Simulation summary

chalcopyrite MgSnP2 was studied in HSE06, where its calculated smallest direct band-gap energy Eg,dir equals 2.11 eV.
PbAu3O6 [R-3, No. 148] was studied in r²SCAN, where its V/N equals 14 Å3/atom.
In experiments on CaCrF5 (C2/c), the volume is 14.11 Å³/atom (diffraction). Within r2SCAN+U, CaCrF5 [C2/c] is found to have a V/N of 14 Å3/atom.
Sr2YCu3O7 [Pmmm, No. 47] was studied in r2SCAN+rVV10, where its incompressibility equals 145 GPa.
Within r²SCAN, MgCuSn3 [Cmmm, No. 65] is found to have a net magnetic moment μ of 0.0 μB/atom.
Within r2SCAN+rVV10, Cu2InAlSe4 [I-4] is found to have an E_form of -0.6 eV atom⁻¹.
Within r²SCAN, CoMn2O4 [I41/amd] is found to have an incompressibility of 154 GPa.
Within r2SCAN+rVV10, orthorhombic CaZrO3 (010) is found to have a surface energy σ of 1.5 J/m².
Within a hydrogen-like model (on r2SCAN's band mass), the Be_Al defect in GaAl3P4 [P-43m, No. 215] (remark: a hydrogen-like estimate) is found to have a distance of the deepest charge transition level from the closer band edge of 0.12 eV and an EA − EV for Be of 0.12 eV.
The Vac_O (q = 0) defect in Pb2ZrTiO6 [P4mm, No. 99] was studied in r2SCAN with the RPA's correction, where its formation energy of a neutral vacancy of the highest-electronegativity element, including the random phase approximation correction equals 5.65 eV.
Nd2NiSb4 [P-4m2, No. 115] was studied in r2SCAN+rVV10, where its crystallographic density Dx equals 7.59 g/cm3, its energy above the convex hull of competing phases equals 3 meV/atom and its DOS(EF) equals 0.44 per eV per atom.
Within r²SCAN, BaP2 (010) [P2_1/c, No. 14] (remark: may be polar) is found to have a surface energy σ of 0.7 J/m².
Within r²SCAN, Ti4CrGe3 [P-31m, No. 162] is found to have a crystallographic density Dx of 6.24 g/cm3, an energy above the convex hull of competing phases of 23 meV/atom, an atomization energy per atom of 4.86 eV atom⁻¹ and a DOS(EF) of 0.49 per eV per atom.
ScIrGe [Pnma, No. 62] was studied in r2SCAN+rVV10, where its V/N equals 17 Å3/atom.
A dilute solid solution of iron in Zr4AlC3 [P6_3/mmc, No. 194] was studied in LDA, where its heat of solution of iron on the aluminum sublattice equals 2.03 eV, its ΔH_sol(Fe on Al site) at saturation equals 2.28 eV and its volume change per Fe atom substituting for Al equals -5.3 Å3.
Experiment gives UCoAs2 (P4/nmm) a volume of 17.95 Å³/atom (diffraction). UCoAs2 [P4/nmm, No. 129] was studied in r²SCAN, where its V/N equals 18 Å3/atom.
Within r²SCAN, PrTa3O9 [P21/m] (remark: 4f moments left out) is found to have a net magnetic moment μ of 0.0 μB/atom.
Within r²SCAN, Zr8N5 [P-4m2, No. 115] is found to have a shear modulus of 86 GPa and a modulus of elasticity in tension of 224 GPa.
Within r²SCAN, Ag2ZnGaF7 [Imma, No. 74] is found to have a net magnetic moment μ of 0.0 μB/atom.
Within r²SCAN, the (10-12) surface of Hf3IrCu2 [P-3m1] is found to have an electron work function of 4.1 eV.
Sr3Al2O6 [R-3] was studied in r2SCAN+rVV10, where its incompressibility equals 106 GPa.
langasite-type Sr3Ga3TaSi2O14 (10-10) was studied in r2SCAN+rVV10, where its electron affinity (semilocal DFT) equals 2.63 eV and its ionisation potential from a semi-local functional equals 7.32 eV.
Within r²SCAN, Gd4C2Cl5 [Immm] is found to have a shear modulus of 19 GPa and a modulus of elasticity in tension of 50 GPa.
Y2ZrO5 [Cmcm, No. 63] was studied in r²SCAN, where its net magnetic moment μ equals 0.0 μB/atom.
Within HSEsol, Tl7AgSn8P8S32 [P1, No. 1] is found to have a calculated bandgap of 2.2 eV.
Within r2SCAN+rVV10, Ti5Sn3 [Pnma] (no spin) is found to have an E_form of -0.4 eV atom⁻¹.
Within r2SCAN+rVV10, Ca3TeO6 [R-3] is found to have a crystallographic density Dx of 4.10 g/cm3, an energy above the convex hull of competing phases of 8 meV/atom and an atomization energy per atom of 5.30 eV atom⁻¹.
Sr2HgS3 [Fdd2, No. 43] was studied in r²SCAN, where its net magnetic moment μ equals 0.0 μB/atom.
Li4SrN2 (001) [I4_1/amd, No. 141] was studied in r²SCAN, where its surface energy σ equals 0.6 J/m².
KSr2ScSi2O8 [P-3m1, No. 164] was studied in r²SCAN, where its calculated bandgap equals 4.9 eV.
Within derived from HSE06, and from the study of doping limits (r2SCAN+rVV10, against HSE06's band edges), Cd2Sn2AsP3 [C2, No. 5] is found to have an energy difference between the n-type and p-type doping limits of 1.27 eV.
Within r2SCAN+rVV10, Ca6N3HCl2 [P-3m1] is found to have a calculated bandgap of 2.6 eV.